Computed values

rev-vdW-DF2 predicts that rhombohedral BiSb<sub>3</sub>Se<sub>2</sub>Te<sub>4</sub> (R3m, no. 160) has a lattice constant a of 4.258 Å, a lattice constant c of 59.68 Å, a density of 6.607 g/cm³ and a mean distance to the nearest neighbour of 3.008 Å.
PBE gives triclinic GaAg<sub>2</sub>LuO<sub>4</sub> (P-1, no. 2) (C2/m ordering) a lattice constant a of 3.249 Å, a lattice constant b of 5.577 Å, a lattice constant c of 6.520 Å, a density of 7.689 g/cm³ and a mean distance to the nearest neighbour of 2.077 Å.
PBE+D3(BJ) predicts that In2SeS (P-6m2) (at 0.5 GPa) has a lattice constant a of 3.952 Å, a lattice constant c of 16.16 Å, a density of 5.174 g/cm³, a mean distance to the nearest neighbour of 2.595 Å, a shortest distance from Se to its first shell of neighbours of 2.639 Å and a longest distance from Se to its first shell of neighbours of 2.639 Å.
rev-vdW-DF2 predicts that rhombohedral TiPbS<sub>3</sub> (R3m, no. 160) has a lattice constant a of 3.590 Å, a lattice constant c of 29.67 Å, a density of 5.286 g/cm³, a mean distance to the nearest neighbour of 2.534 Å, a shortest distance from Pb to its first shell of neighbours of 2.635 Å and a longest distance from Pb to its first shell of neighbours of 2.635 Å. When TiPbS3 (tetragonal) is measured, the density is 5.74 g/cm³ (calculated from X-ray cell).
PBE+D3(BJ) predicts that monoclinic BiSbSe<sub>2</sub>Te (C2/m, no. 12) ([001] axis strained uniaxially by -2%) has a lattice constant a of 19.54 Å, a lattice constant b of 4.193 Å, a lattice constant c of 7.090 Å, a density of 7.111 g/cm³, a mean distance to the nearest neighbour of 2.880 Å and a shortest distance from Te to its first shell of neighbours of 3.160 Å.
PBE gives tetragonal Al<sub>4</sub>PbBaTe<sub>8</sub> (P422, no. 89) a lattice constant a of 8.476 Å, a lattice constant c of 6.756 Å, a density of 5.040 g/cm³ and a mean distance to the nearest neighbour of 2.785 Å.
PBE+U gives TlAu2CrF6 (Fm-3m) a lattice constant a of 8.814 Å.
PBEsol gives ZrTi3Si4 (Pm) (+3.6% biaxial strain in the (001) plane) a lattice constant a of 5.238 Å, a lattice constant b of 3.794 Å, a lattice constant c of 6.402 Å, a density of 4.532 g/cm³, a mean distance to the nearest neighbour of 2.549 Å and a shortest distance from Ti to its first shell of neighbours of 2.581 Å.
PBE predicts that Hf2NbO6 (P-3m1) (-2.4% uniaxial strain along [0001]) has a lattice constant a of 3.597 Å, a lattice constant c of 8.584 Å, a density of 9.427 g/cm³, a mean distance to the nearest neighbour of 2.164 Å, a shortest distance from Hf to its first shell of neighbours of 2.170 Å and a longest distance from Hf to its first shell of neighbours of 2.197 Å.
PBE predicts that hexagonal Ni<sub>4</sub>TbB (P6/mmm, no. 191) has a lattice constant a of 4.970 Å and a lattice constant c of 6.948 Å. In experiments on Ni4TbB (P6/mmm), a = 4.994 Å (298 K).
PBEsol predicts that grattarolaite (Fe3PO7) (R3m) (remark: not the ground state) has a lattice constant a of 8.044 Å, a lattice constant c of 6.919 Å, a density of 3.989 g/cm³ and a mean distance to the nearest neighbour of 1.740 Å. In the lab, it shows a = 7.998, c = 6.854 Å (rhombohedral, non-centrosymmetric, single crystal, hexagonal setting, single-crystal X-ray diffraction) and a density of 4.06 g/cm³ (single crystal, 298 K, X-ray diffraction).
PBE+D3(BJ) gives WReS2Se2 (R3m) a lattice constant a of 3.189 Å, a lattice constant c of 37.70 Å, a density of 8.882 g/cm³ and a mean distance to the nearest neighbour of 2.443 Å.